{"formula": "triclinic SnMgP2O7", "sg": "P-1", "xc": "HSE06 hybrid DFT", "calculated least direct gap [eV]": 4.53, "calculated band gap with spin-orbit coupling [eV]": 4.44, "calculated least direct gap with spin-orbit coupling [eV]": 4.50}
{"formula": "half-Heusler ScNiSb", "sg": "F-43m", "xc": "HSE06 hybrid DFT", "calculated least direct gap [eV]": 1.55, "calculated band gap with spin-orbit coupling [eV]": 0.35, "calculated least direct gap with spin-orbit coupling [eV]": 1.50, "experiment": "band gap = 0.38 eV (Arrhenius fit of resistivity)"}
{"formula": "K3Nb3O6(BO3)2", "sg": "P-62m", "xc": "HSE06 hybrid DFT", "calculated least direct gap [eV]": 3.56, "calculated band gap with spin-orbit coupling [eV]": 3.46}
{"formula": "monoclinic V2NaO6H", "sg": "C2/c", "xc": "HSE06 hybrid DFT", "calculated least direct gap [eV]": 4.65, "calculated band gap with spin-orbit coupling [eV]": 4.60}
{"formula": "Na3BiSiO4(CO3)", "sg": "P21/m", "xc": "HSE06 hybrid DFT", "calculated least direct gap [eV]": 4.69, "calculated band gap with spin-orbit coupling [eV]": 3.93, "calculated least direct gap with spin-orbit coupling [eV]": 3.94}
{"formula": "triclinic C2H9CoNO7P2", "sg": "P-1", "xc": "HSE06 hybrid DFT", "calculated least direct gap [eV]": 4.98}
{"formula": "Pm(SeO3)Cl", "sg": "Pnma", "xc": "HSE06 hybrid DFT", "remark": "4f levels left out", "calculated least direct gap [eV]": 6.10}
{"formula": "trigonal NpCoKCl6", "sg": "P312", "xc": "HSE06 hybrid DFT", "calculated least direct gap [eV]": 2.73}
{"formula": "triclinic C8H4O8Pb2", "sg": "P-1", "xc": "HSE06 hybrid DFT", "calculated least direct gap [eV]": 5.05, "calculated band gap with spin-orbit coupling [eV]": 4.71, "calculated least direct gap with spin-orbit coupling [eV]": 4.77}
{"formula": "Rb5NbS4Cl2", "sg": "Amm2", "xc": "HSE06 hybrid DFT", "calculated least direct gap [eV]": 3.49, "calculated band gap with spin-orbit coupling [eV]": 3.49}
{"formula": "cubic PaFeRa2O6", "sg": "Fm-3m", "xc": "r²SCAN+U", "calculated least direct gap [eV]": 2.59, "calculated band gap with spin-orbit coupling [eV]": 2.34}
{"formula": "monoclinic VCsH2Cl8", "sg": "C2/m", "xc": "HSE06 hybrid DFT", "calculated least direct gap [eV]": 1.83, "calculated band gap with spin-orbit coupling [eV]": 1.81}
{"formula": "Tl2MgHgI6", "sg": "R3", "xc": "r²SCAN+rVV10", "calculated least direct gap [eV]": 1.69, "calculated band gap with spin-orbit coupling [eV]": 1.42}
{"formula": "orthorhombic InCoSr2O5", "sg": "Cmc2_1", "xc": "HSE06 hybrid DFT", "calculated least direct gap [eV]": 3.35}
{"formula": "rhombohedral CdHfB2O6", "sg": "R-3", "xc": "HSE06 hybrid DFT", "calculated least direct gap [eV]": 6.31, "calculated band gap with spin-orbit coupling [eV]": 5.71, "calculated least direct gap with spin-orbit coupling [eV]": 6.29}
{"formula": "orthorhombic LiH6I", "sg": "Immm", "xc": "HSE06 hybrid DFT", "calculated least direct gap [eV]": 5.88, "calculated band gap with spin-orbit coupling [eV]": 5.65, "calculated least direct gap with spin-orbit coupling [eV]": 5.71}
{"formula": "triclinic TiAg2CsCl8", "sg": "P-1", "xc": "HSE06 hybrid DFT", "calculated least direct gap [eV]": 0.57}
{"formula": "monoclinic TiHgK2O4", "sg": "C2", "xc": "HSE06 hybrid DFT", "calculated least direct gap [eV]": 4.65, "calculated band gap with spin-orbit coupling [eV]": 3.81, "calculated least direct gap with spin-orbit coupling [eV]": 4.63}
{"formula": "monoclinic KCoPO4·H2O", "sg": "Pc", "xc": "HSE06 hybrid DFT", "calculated least direct gap [eV]": 4.85}
{"formula": "triclinic C10H10O4", "sg": "P-1", "xc": "HSE06 hybrid DFT", "calculated least direct gap [eV]": 2.45, "calculated band gap with spin-orbit coupling [eV]": 2.45}
{"formula": "C8H12CoN2O4S", "sg": "Pmc21", "xc": "HSE06 hybrid DFT", "calculated least direct gap [eV]": 4.70}
{"formula": "tetragonal OsNaCsO4", "sg": "I-4", "xc": "r2SCAN meta-GGA", "calculated least direct gap [eV]": 1.52, "calculated band gap with spin-orbit coupling [eV]": 1.41}
{"formula": "tetragonal PdTlLiF6", "sg": "P4_2nm", "xc": "HSE06 hybrid DFT", "calculated least direct gap [eV]": 3.31}
{"formula": "trigonal NiHgBaF6", "sg": "P-31c", "xc": "HSE06 hybrid DFT", "calculated least direct gap [eV]": 4.25, "calculated band gap with spin-orbit coupling [eV]": 4.17}